Simulation summary

trigonal ordered Sc0.25In0.25Al0.5N(11-20) slab (P3m1, trigonal), slab thickness = 5.0 Å by GGA-PBE (remark: doubtful: it includes the strain energy of another functional's geometry) => surface energy per unit area 1.53 J/m2
monoclinic ordered Sn0.0625Ge0.0625Si0.875 (Cm, monoclinic) by PET-OMat-S (machine-learned potential) => E_f 0.05 eV atom⁻¹
S-phase MgCuAl2, neutral Al-site vacancy, simulation box of 32 atoms by r2SCAN meta-GGA => average outward displacement of the defect's nearest neighbors -0.028 Å, max. displacement of host atoms 0.168 Å
KBiS2, (11-20) film, about 10 Å thick, with Ag for the outermost K by WC => calculated direct band gap 0.837 eV
cubic FePb2TaO6 (Fm-3m, cubic), Mg-for-Fe substitution, substitution level 1/4 by GGA-PBEsol (remark: doubtful: the moment doesn't fit the electron count, so bands are partly filled on this k-mesh) => calculated largest energy gap near the Fermi level 0.423 eV, calculated ε(lowest unoccupied) − ε(highest occupied) 0.000 eV
tetragonal SrAgNiAs2 (I-4m2, tetragonal) by PET-OMat-S (machine-learned potential) => lowest zone-center optical phonon frequency (negative if imaginary) 36.59 cm^-1
trigonal Al3NP2 (P3m1, trigonal), Ge-for-N substitution, substitution level 1/4 by r2SCAN meta-GGA => lattice constant a 3.744 Å, length of lattice vector c 8.972 Å, average distance from the dopant site to its nearest neighbor 2.488 Å, ΔV_atom/V_atom 8.521 %
rhombohedral ordered Na0.5Li0.5Ta0.25Nb0.75O3 (R3, rhombohedral) by r2SCAN+D3(BJ) => atomic volume 11.2 Å³ per atom
tetragonal cesium superoxide, Rb-for-Cs substitution, substitution level 1/8 by rSCAN (remark: doubtful) => density of states within about 0.4 eV of the Fermi energy 1.327 states/eV per atom
tetragonal tin monophosphide(1 1 0) slab, slab thickness = 8.1 Å by DFT-LDA (remark: doubtful) => density of states within about 0.2 eV of the Fermi energy 0.565 states/eV per atom
epsilon-InSe (P-6m2), sheet, 1 layer by rSCAN => electron affinity χ 4.34 eV; vs lab value: InSe (layered, R3m): electron affinity 4.45 eV (few layers)
HfZrNbN3 (I4mm), (110) surface, 8.9 Å film by GGA-PBE => density of states within about 0.2 eV of the Fermi energy 0.349 states/eV per atom
tetragonal ordered Hf0.25Zr0.75O2 (I-42m, tetragonal), N-for-O substitution (next to 1 Hf and 1 Zr), substitution level 1/16 by HSE06@PBE => calculated largest energy gap near the Fermi level 3.103 eV, calculated ε(lowest unoccupied) − ε(highest occupied) 1.606 eV, largest on-site spin moment 0.231 Bohr magnetons
molybdenum trioxide-II, two-dimensional crystal, 1-layer by rev-vdW-DF2 => energy of cleavage 0.28 J/m2
rhombohedral ordered Cd0.2Zn0.8S0.6Te0.4(11-20) slab (R3m, rhombohedral), slab thickness = 6.2 Å by GGA-PBE => ionization energy 5.64 eV
monoclinic MoReS4 (Pm, monoclinic), two-dimensional crystal, 1-layer by DFT-LDA => work function φ 4.74 eV
Al2O3 (alumina), (0001) slab, ca. 13 Å thick, outermost aluminum exchanged for scandium by GGA-PBEsol => average nearest-neighbour interatomic distance 1.851 Å, thickness excluding van der Waals radii 12.18 Å, first-neighbor distance from a substitutional site to the film's host atoms 1.882 Å
rhombohedral Au4Al(10-11) slab (R-3m, rhombohedral), slab thickness = 10.3 Å by GGA-PBEsol => average nearest-neighbour interatomic distance 2.648 Å, film thickness t from the outermost nuclear positions 9.726 Å, minimum interatomic distance 2.524 Å
trigonal PdCo2(10-10) slab (P-3m1, trigonal), slab thickness = 4.6 Å by MEAM (force field) => surface energy per unit area 1.95 J/m2
monoclinic TaNbO5 (P2/m, monoclinic), W-for-Nb substitution, substitution level 1/4 by GGA-PBEsol (remark: doubtful) => energy of substitution 2.31 eV
MgNiF4 (Cmmm) by LDA+U => largest on-site spin moment 1.831 Bohr magnetons
trigonal ordered Ga0.5Al0.5As (P3m1, trigonal), Sn-for-Ga substitution (site 3 of 3), substitution level 1/9 by SevenNet-l3i5 (machine-learned potential) => energy of substitution 0.73 eV
cubic Zr8C7N (Fm-3m, cubic) by WC => density of states within about 0.4 eV of the Fermi energy 0.174 states/eV per atom
monoclinic ordered W0.5Mo0.5S0.5Se1.5 (Cm, monoclinic), two-dimensional crystal, 1-layer by HSE06 hybrid DFT => calculated direct band gap 2.094 eV